Simulation summary

HSE06+D3 run on orthorhombic Sn2IF3 [#59] finished: mean atomic volume = 22.3 Å3/atom; vs experiment: Sn2IF3 (Cmcm): volume = 22.97 Å³/atom (diffraction)
HSE06+D3 run on monoclinic thallium antimony sulfide [#15] finished: mean atomic volume = 26.0 Å3/atom; vs experiment: TlSbS2 (P-1): volume = 26.66 Å³/atom (diffraction)
PBE run on hexagonal BiSrNa [#189] finished: mean atomic volume = 34.2 Å3/atom
PBE+D3 run on triclinic H2IBrO2 [#2] finished: mean atomic volume = 19.6 Å3/atom
r2SCAN run on rhombohedral CdCaF4 [#166] finished: mean atomic volume = 13.2 Å3/atom
PBE run on tetragonal Au2Y3 [#127] finished: mean atomic volume = 25.5 Å3/atom; vs experiment: volume = 25.38 Å³/atom (293 K, diffraction)
PBE run on SrTa2O6 [C2/c], no spin finished: mean atomic volume = 13.6 Å3/atom; vs experiment: SrTa2O6 (Pnma): volume = 13.12 Å³/atom (diffraction)
PBE run on C14 Be2Fe finished: mean atomic volume = 8.5 Å3/atom; vs experiment: volume = 8.84 Å³/atom (diffraction)
r2SCAN run on cubic Y2Er6Se7 [#225] finished: mean atomic volume = 24.2 Å3/atom
r2SCAN run on monoclinic barium vanadium sulfide [#9] finished: mean atomic volume = 23.7 Å3/atom; vs experiment: BaVS3 (P63/mmc): volume = 22.06 Å³/atom (diffraction)
r2SCAN run on rhombohedral Cu3BiS3 [#161] finished: mean atomic volume = 19.2 Å3/atom; vs experiment: Cu3BiS3 (P212121): volume = 19.26 Å³/atom (diffraction)
r2SCAN run on monoclinic lithium monoarsenide [#14] finished: mean atomic volume = 18.1 Å3/atom; vs experiment: volume = 18.01 Å³/atom (diffraction)
r2SCAN run on tetragonal IrOsThSi2 [#129] finished: mean atomic volume = 17.4 Å3/atom
r2SCAN run on monoclinic Ba(OH)2·H2O [#8] finished: mean atomic volume = 11.6 Å3/atom
r2SCAN run on tetragonal palladium(II) fluoride [#141] finished: mean atomic volume = 15.0 Å3/atom; vs experiment: PdF2 (P42/mnm): volume = 13.87 Å³/atom (diffraction)
r2SCAN+rVV10 run on monoclinic PtMgS2 [#12] finished: mean atomic volume = 18.3 Å3/atom
LDA run on trigonal Bi2Ge2Te5 [#164] finished: mean atomic volume = 29.2 Å3/atom
r2SCAN run on Zr3V5Co [Imma] finished: mean atomic volume = 16.2 Å3/atom
r2SCAN+U run on monoclinic NiCuO2 [#5] finished: mean atomic volume = 9.5 Å3/atom
HSE06 run on TiBAsO6 [P1] finished: mean atomic volume = 12.8 Å3/atom
r2SCAN+D4 run on tetragonal ZrOSe [#129] finished: mean atomic volume = 14.9 Å3/atom
r2SCAN+U+rVV10 run on monoclinic CrRbCl3 [#14] finished: mean atomic volume = 25.6 Å3/atom
r2SCAN+rVV10 run on Sb2TeSe2 [P21/m] finished: mean atomic volume = 30.4 Å3/atom; vs experiment: Sb2TeSe2 (R3m): volume = 28.79 Å³/atom (diffraction)
r2SCANh run on rhombohedral GeAsTe [#166] finished: mean atomic volume = 26.4 Å3/atom